DFT (r2SCAN) gives NiSe (Fm-3m, cubic) a V/N of 15.2 Å3/atom. Experiment gives NiSe (P63/mmc) a volume of 15.51 Å³/atom (diffraction).

hybrid DFT (HSE06) predicts that CuInSnTe4 (I-4, tetragonal) has a V/N of 33.8 Å3/atom.